ordered Ba₀.₇₅Ca₀.₂₅ [P4/mmm, No. 123], with the lattice vectors of Ba₃Sr
functional: LDA
remark: doubtful: the average over energy may be far from the value at the Fermi level itself, and can even change the other way
density of states within about 0.2 eV of the Fermi level: 1.456 states/eV per atom

TiCo₂Al₂ intermetallic [I4/mmm, No. 139], at 4 GPa
functional: EAM (force field)
remark: without LO-TO splitting
highest zone-center phonon: 320 cm-1

SrGa₄ intermetallic [I4/mmm, No. 139]
functional: PET-MAD-S 1.6 (machine-learned potential)
lowest optical phonon at the zone centre (negative if imaginary): 50.18 cm⁻¹

Ca₅MgS₆ (calcium magnesium sulfide) [C2/m, No. 12]
functional: r2SCAN
lattice constant a: 6.885 Å
lattice constant b: 11.93 Å
lattice constant c: 6.882 Å
density: 2.600 g/cm³
mean distance to the nearest neighbour: 2.758 Å
β of the conventional cell: 109.5 °

kagome FeGe, biaxially strained by +3% in the (101̄0) plane, cell otherwise fixed
functional: PBEsol
magnetic moment: 0.69 μB/atom
measured: unstrained FeGe (cubic B20, P213): saturation moment per atom = 0.5 μB

Mg₂PtAg intermetallic [P4/mmm, No. 123]
functional: r2SCAN
remark: without LO-TO splitting
highest zone-center phonon: 287 cm-1

NaTlSe2 [P-6m2]
functional: ωB97X
volume: 31.6 Å³/atom

Au₃Cu intermetallic [P4/mmm, No. 123]
functional: r2SCAN
volume: 16.0 Å³/atom
measured: Au3Cu (Pm-3m): volume = 15.76 Å³/atom (diffraction)